Simulation summary

trigonal lanthanum yttrium oxide (La$_{5}$YO$_{9}$) (P3m1), biaxial ε$_{∥}$ = +2.4%, (0001) plane
functional: DFT (PBE)
average volume per atom: 16.4 Å3/atom

orthorhombic gallium aluminum phosphide (Ga$_{3}$AlP$_{4}$) (Pmm2), [001] axis strained uniaxially by -1%
functional: GFN1-xTB (tight binding)
average volume per atom: 22.1 Å3/atom

3R-InAgO$_{2}$
functional: MS2
average volume per atom: 14.7 Å3/atom
lab value: volume = 14.63 Å³/atom (diffraction)

tetragonal intermetallic FeRu$_{3}$PtNi$_{3}$ (P$\bar{4}$m2)
functional: DFT (PBEsol)
average volume per atom: 12.2 Å3/atom

cubic strontium titanate (Pm$\bar{3}$m)
functional: DFT (PBEsol)
average volume per atom: 11.8 Å3/atom
lab value: volume = 11.85 Å³/atom (diffraction)

Cd3ZnTe4 (P-43m)
functional: PET-OMat-S (machine-learned potential)
average volume per atom: 34.6 Å3/atom

rhombohedral GaAlAsSb (R3m), [0001] axis strained uniaxially by -1%
functional: DFT (LDA)
average volume per atom: 24.8 Å3/atom

hexagonal intermetallic CaZn$_{5}$ (P6/mmm)
functional: SevenNet-l3i5 (machine-learned potential)
average volume per atom: 18.0 Å3/atom

hexagonal GeTiO$_{4}$ (P$\bar{6}$m2)
functional: rigid-ion Morse (force field)
average volume per atom: 22.0 Å3/atom

orthorhombic Pd$_{2}$GeIn (C222), P = 5 GPa
functional: PET-MAD-S 1.6 (machine-learned potential)
average volume per atom: 16.6 Å3/atom

hexagonal niobium chromium aluminum carbide (NbCrAlC) (P$\bar{6}$m2)
functional: DFT (r2SCAN)
average volume per atom: 12.8 Å3/atom

monoclinic Ge$_{2}$Sb$_{2}$Te$_{5}$ (GST) (Cm)
functional: DFT (PBE)
average volume per atom: 33.0 Å3/atom